At the PET-OMAD-S (machine-learned potential) level, rock-salt LiH shows a Poisson's ratio (Voigt–Reuss–Hill average) of 0.123, a longitudinal wave velocity of the polycrystalline aggregate of 10.17 km s⁻¹, a transverse elastic wave velocity in the polycrystal of 6.666 km s⁻¹ and a Θ_D (elastic) of 1096 K. When it is measured, the Poisson's ratio is 0.106 (isotropic average of measured elastic constants), the longitudinal speed of sound is 10.05 km/s (polycrystal, 298 K, 7Li isotope, ultrasound), the transverse speed of sound is 6.7 km/s (polycrystal, 298 K, 7Li isotope, shock waves) and the Debye temperature is 1190 K (calorimetric, 7Li isotope, low-temperature value).

According to GGA-PBEsol, 2H-CuInO2 (P63/mmc) has a calculated density of 6.447 g/cm^3, an average nearest-neighbor distance of 1.911 Å, a cell length a of 3.297 Å, a unit cell dimension c of 11.51 Å and a mean bond length between the In site and its 6 nearest neighbours of 2.177 Å.

At the GGA-PBEsol level, GaP shows a hole effective mass (harmonic mean over directions) of 0.206 mₑ, a G_H of 52.70 GPa, a Young's modulus (Voigt–Reuss–Hill average) of 130.9 GPa, an elastic constant C11 of 134.1 GPa and an elastic constant C12 of 59.89 GPa. Experiment gives it a hole mass of 0.67 m_e (300 K), a shear modulus of 56.5 GPa, a Young's modulus of 142.9 GPa (zincblende, isotropic polycrystal average), a C11 of 143.6 GPa (single crystal, Brillouin scattering) and a C12 of 62.03 GPa.

At the GGA-PBEsol level, rock-salt TiC shows an average volume per atom of 9.9 Å³ per atom. In the lab, it shows a volume of 10.13 Å³/atom (diffraction).

At the r²SCAN level, Rb2PtC2 (P-3m1) shows a cell length a of 5.405 Å, a unit cell dimension c of 5.203 Å, a calculated density of 4.920 g/cm^3 and an average nearest-neighbor distance of 2.165 Å. Experimentally, it has a = 5.369, c = 5.224 Å (diffraction).

According to vdW-DF-C09, Al4OsNi3 (Im-3m, #229) has a formation energy of -0.57 eV per atom.

At the GGA-PBEsol level, Ga2AlNP2 (Imm2) shows a longitudinal wave velocity of the polycrystalline aggregate of 6.806 km s⁻¹, a transverse elastic wave velocity in the polycrystal of 3.852 km s⁻¹ and a Θ_D (elastic) of 500.0 K.

According to PET-OMAD-S (machine-learned potential), InScYN3 (P3m1, #156) (remark: without LO-TO splitting) has a highest-frequency Γ mode without LO–TO splitting of 600 cm^-1.